cubic MoNb (space group #227) | DFT-LDA | volume: 16.0 Å³ per atom
cubic Pd₃Zn (space group #221), (001) biaxial strain, ε = -0.75% | HSE12 | volume: 14.8 Å³ per atom
orthorhombic RuZn₂Pd (space group #65) | optPBE-vdW | volume: 14.3 Å³ per atom
monoclinic LiTl₄Br₃I₂ (space group #12) | GGA-PBEsol | volume: 34.7 Å³ per atom
cubic Ta₃Se (space group #223) | r²SCAN | volume: 17.2 Å³ per atom
Mg4SnS5 (space group Immm) | HSE | volume: 19.1 Å³ per atom
rhombohedral La₂PTe (space group #166) | SevenNet-l3i5 (machine-learned potential) | volume: 31.0 Å³ per atom
monoclinic SnPtS₃Se (space group #8) | r2SCAN+D3(BJ) | volume: 22.2 Å³ per atom
NbVO5 (space group P4/nmm) | PBEsol+U | volume: 13.3 Å³ per atom
trigonal TiTaGaC (space group #164), (0001) biaxial strain, ε = +3% | DFT-LDA | volume: 13.9 Å³ per atom
tetragonal Hg₄SSeTe₂ (space group #121), ε_[110] = +1.2%, uniaxial | Stillinger-Weber (force field) | volume: 30.1 Å³ per atom
HgAl4As4Se (space group R3m) | HSE | volume: 24.0 Å³ per atom
Nb3Ge (space group Pm-3m) | mBEEF | volume: 16.8 Å³ per atom [lab value: Nb3Ge (Pm-3n): volume = 17.25 Å³/atom (diffraction)]
monoclinic LiHgI₃ (space group #12) | GGA-PBEsol | volume: 34.4 Å³ per atom
Mg2CoSn (space group P63/mmc) | HSE12s | volume: 17.7 Å³ per atom
tetragonal SnO | HSE06+D3(BJ) | volume: 16.5 Å³ per atom [lab value: volume = 17.46 Å³/atom (diffraction)]
orthorhombic Mg₅TiAl₂ (space group #21) | r²SCAN | volume: 19.8 Å³ per atom
monoclinic Ba₂BiTaO₆, ε_[001] = +1%, uniaxial | r²SCAN | volume: 15.8 Å³ per atom
triclinic Au₄SnGe₃As₄ (space group #1) | GGA-PBEsol | volume: 22.0 Å³ per atom
NiPt5Fe2 (space group I4/mmm), -1.2% biaxial strain in the (001) plane | r2SCAN+rVV10 | volume: 13.9 Å³ per atom
Sc2RuSn (space group P4/mmm) | r²SCAN | volume: 19.8 Å³ per atom
orthorhombic MgO₂ (space group #58) | CAM-B3LYP | volume: 9.5 Å³ per atom
orthorhombic Ca₄Au₄Bi₃As (space group #44) | GGA-PBEsol | volume: 24.7 Å³ per atom
orthorhombic ordered Cd₀.₂₅Zn₀.₇₅S (space group #38), (001) biaxial strain, ε = +0.8% | DFT-LDA | volume: 20.0 Å³ per atom
trigonal BaMoAsO₆ (space group #149) | SevenNet-l3i5 (machine-learned potential) | volume: 15.1 Å³ per atom
monoclinic AuPO₄ (space group #15) | r²SCAN | volume: 14.2 Å³ per atom
orthorhombic Ti₃VCN (space group #44) | MACE-MPA-0 (machine-learned potential) | volume: 12.6 Å³ per atom
MgLaAg2Al (space group I-4m2) | PET-OMat-S (machine-learned potential) | volume: 22.9 Å³ per atom
tetragonal CsLiMnTe₂ (space group #119), (001) biaxial strain, ε = +0.8% | GGA-PBEsol (remark: not the ground state) | volume: 31.2 Å³ per atom
trigonal NbTiN (space group #157) | optB88-vdW | volume: 12.9 Å³ per atom
B3 BeS, P = 4.5 GPa | GGA-PBEsol | volume: 13.6 Å³ per atom
tetragonal InB₂AlN₄ (space group #82) | MACE-MPA-0+D3(BJ) (machine-learned potential) | volume: 8.7 Å³ per atom